Simulation summary

1. monoclinic BeSrBaAs₂ [#8]: r2SCAN density 4.425 g/cm³, mean distance to the nearest neighbour 2.634 Å, lattice constant a 17.93 Å, lattice constant b 4.165 Å, lattice constant c 7.726 Å, β of the conventional cell 92.93 °
2. triclinic Ga₅InSb₄As₂ [#1]: HSE06 theoretical band gap 0.42 eV
3. D019 Co₃Mo [#194]: PBEsol+DMFT largest lasting moment of a d shell in the paramagnet 0.255 μB, largest instantaneous moment of a d shell 1.771 μB, mass enhancement of the quasiparticles 1.565
4. orthorhombic Sb₂O₃ (antimony sesquioxide) [#43]: HSE06 theoretical band gap 4.00 eV; vs experiment: Sb2O3 (Fd-3m): optical gap 4.0 eV (roughly, for indirect transitions, at an unstated temperature, by optical measurements)
5. orthorhombic In₃BAs₃Sb [#25]: r2SCAN volume 25.6 Å³/atom
6. rhombohedral ordered Sn₀.₅Ge₁.₅O₃ [#146]: HSE06+BSE (remark: doubtful: the reference from which the result counts may be unsound) binding energy of the lowest direct exciton 0.360 eV
7. monoclinic ordered In₀.₂₅Ga₀.₇₅P₀.₇₅Sb₀.₂₅ [#6]: PBEsol (remark: without LO-TO splitting) highest zone-center phonon frequency 343 cm-1
8. monoclinic Al₃V₂ [#12]: r2SCAN volume 14.3 Å³/atom
9. rhombohedral RuLiF₆ [#148]: MS2 largest spin moment on one atom 2.132 μB
10. monoclinic VHfAgO₅ [#15]: PBEsol lowest optical phonon at the zone centre (negative if imaginary) -43.53 cm⁻¹, mean electronic relative permittivity 4.978, long-wavelength refractive index (mean over directions) 2.231
11. CsCl-type SrTe [Pm-3m]: GW (G0W0 from HSE06) theoretical band gap 1.60 eV; vs experiment: SrTe (Fm-3m): smallest direct gap 3.6 eV (optical spectroscopy)
12. tetragonal CdCaSi₂N₄ [#82]: r2SCAN formation energy -1.08 eV/atom